Calculated properties

Q: What does DFT-r2SCAN give for La2GaN3 (C2/c, monoclinic)?
A: The bulk over shear modulus is 2.06, the longitudinal sound speed is 5.61 km/s, the transverse sound speed is 3.04 km/s, the mean sound speed is 3.40 km/s, the Debye temperature is 405 K and the minimum lattice thermal conductivity is 1.0 W/(m K).

Task: estimate the DFT-HSE06 result for CuCoS2 (R-3m).
Answer: computed band gap 1.3 eV

Task: estimate the DFT-r2SCAN result for SrPd3O4 (Pm-3n).
Answer: permittivity at 633 nm (ε1) -0.06 and permittivity at 633 nm (ε2) 9.9

Task: estimate the DFT-HSE06 result for Ba2PtCmO6 (Fm-3m, cubic).
Answer: computed band gap 0.0 eV

Q: What does DFT-r2SCAN give for Y2Pt3InGa4 (P-4m2, tetragonal)?
A: The states at Fermi level with spin-orbit coupling is 0.46 per eV per atom.

Q: What does DFT-r2SCAN give for BaTi4(PO4)6 (R-3, rhombohedral)?
A: The electron density of states mass is 18 m_e, the effective density of conduction states at 300 K is 1.9e+21 per cm³, the distance to the next conduction band is 0.00 eV, the hole mass is 16 m_e, the hole density of states mass is 20 m_e and the effective density of valence states at 300 K is 2.2e+21 per cm³.

Task: estimate the DFT-r2SCAN result for V12CuGe3 (Pmmm) (remark: metallic, and in good metals electrons carry most of the heat).
Answer: bulk over shear modulus 2.07, longitudinal sound speed 6.23 km/s, transverse sound speed 3.38 km/s, mean sound speed 3.77 km/s, Debye temperature 474 K and minimum lattice thermal conductivity 1.3 W/(m K)

Q: What does r2SCAN+rVV10 give for C18H20N2O6S2 (C2, monoclinic)?
A: The volume is 9 Å³/atom.
Measurements on it find a volume of 10.24 Å³/atom (293 K, diffraction).